First-principles data

rigid-ion Morse (force field) run on TiSiO4 [P2] finished: volume = 16 Å³ per atom
PBE run on BaSr3Mn4O12 (barium strontium manganese oxide) [#187] (remark: not the ground state) finished: volume = 12 Å³ per atom
PET-OMat-S (machine-learned potential) run on Mg3HgGe2Se8 [#5] finished: volume = 27 Å³ per atom
PBE run on CoCuSi2 (cobalt copper silicide) [#26] finished: volume = 13 Å³ per atom
SevenNet-0 (machine-learned potential) run on VAlO3 [R-3] finished: volume = 10 Å³ per atom
PBE run on Ga2SbP [#115] finished: volume = 25 Å³ per atom
GFN1-xTB (tight binding) run on Ga3PAs2 [#156] finished: volume = 24 Å³ per atom
PET-OMAD-S (machine-learned potential) run on PbS (lead sulfide) [#186] finished: volume = 26 Å³ per atom [experiment: PbS (Fm-3m): volume 26.15 Å³/atom (diffraction)]
MACE-MPA-0 (machine-learned potential) run on intermetallic Pd4Ag5Sn3 [#156] finished: volume = 18 Å³ per atom
MACE-MPA-0 (machine-learned potential) run on intermetallic CrCoCu [#44] (remark: doubtful: it relaxed to a cell whose proportions differ from the given one's by over 8%) finished: volume = 11 Å³ per atom
MACE-MPA-0 (machine-learned potential) run on TiVCo2Si2 [P21/m] finished: volume = 13 Å³ per atom
PBEsol run on Ge4S5Se3 [#8] finished: volume = 20 Å³ per atom
LDA run on rock-salt MgSe [#225] finished: volume = 20 Å³ per atom
PBEsol run on 4H-SiC [P63mc] finished: volume = 10 Å³ per atom [experiment: SiC (R3m): volume 10.33 Å³/atom (diffraction)]
r2SCAN run on CrGe2Se3 [#71] finished: volume = 21 Å³ per atom
PBEsol run on MgHgZnS3 (magnesium mercury zinc sulfide) [#156] finished: volume = 22 Å³ per atom